Simulation summary

r2SCAN gives Hf1 Mo2 N3 (P6_3/mmc) (+3% biaxial strain in the (11-20) plane) a V/N of 11.0 Å³/atom.
PBEsol gives Au3 Li1 O2 (R-3m) a V/N of 15.8 Å³/atom.
PBEsol gives Ge2 O1 P1 Sb1 (Cm) (-1.5% biaxial strain in the (100) plane) a V/N of 21.3 Å³/atom.
r2SCAN+D3(BJ)-ATM gives Mo1 Na1 O1 S1 (R3m) (+1% biaxial strain in the (0001) plane) a V/N of 13.6 Å³/atom.
PBE gives CuInO2 (R3m) a V/N of 14.3 Å³/atom. In the lab, CuInO2 (R-3m) shows a volume of 13.60 Å³/atom (diffraction).
PET-OMat-S (machine-learned potential) gives CoZnCr4O8 (F-43m) a V/N of 10.9 Å³/atom.
PBE+D3(BJ) gives S3 Se5 Sn2 W2 (P3m1) (at 4 GPa) a V/N of 19.7 Å³/atom.
PBEsol predicts that Ag1 Ge2 Mg1 Ni2 (Pmn2_1) has a V/N of 14.9 Å³/atom.